B3PW91 predicts that N [P-1] (at 3 GPa) has a calculated bandgap of 8.6 eV. As measured, N2 (Pa-3) has an optical gap of 8.5 eV (film, 6 K, VUV absorption).
r2SCAN gives ordered Sn0.625Ge0.375O [P4mm] (+1.5% biaxial strain in the (001) plane) a calculated bandgap of 0.5 eV.
r2SCAN-L predicts that MgVO3 [R-3] (no spin) (remark: doubtful: it includes the strain energy of another functional's geometry) has a relative energy vs. FM start of 223.9 meV per V atom.
TM predicts that UCoGa5 [P4/mmm] (+1.5% biaxial strain in the (001) plane) has an average DOS within approximately ±0.2 eV of the Fermi level of 0.509 states/eV per atom.
r2SCAN predicts that IBr3 [P-1] has a calculated bandgap of 1.6 eV.
LDA predicts that Ag2CdGeSeTe3 [Ama2] (remark: doubtful: it includes the strain energy of another functional's geometry) has an energy relative to the Cm ordering with 50% unlike pairs of 5.629 meV/atom.
vdW-DF2 gives TaSiC2 [P-4m2] (on the lattice of TiSiC2) a softest optical mode frequency at q = 0 (negative if unstable) of 199.9 cm^-1.
PET-MAD-S 1.6 (machine-learned potential) gives Cs4Ag2PAs [Amm2] a formation energy from the elements of -0.4 eV/atom.
PBEsol+DMFT predicts that Pd3Sb [Pm-3m] has a largest paramagnetic-state d-shell local moment at long times of 0.030 μB, a max. d-shell μ_inst of 0.681 μB and a mass enhancement factor of 1.044.
PBEsol gives Ag2InAsSe4 [I-4] an electron band mass of 0.33 m₀.
HSE06@PBE predicts that demicheleite-(Br) (bismuth thiobromide) (+1.2% biaxial strain in the (010) plane) has a calculated bandgap of 2.7 eV. In the lab, unstrained BiSBr (Pnma) shows a band gap of 1.95 eV (experimental value quoted from Springer Materials).
GLLB-SC predicts that B4 magnesium selenide (-0.75% uniaxial strain along [11-20]) has a hole effective mass (harmonic mean over directions) of 0.693 m₀.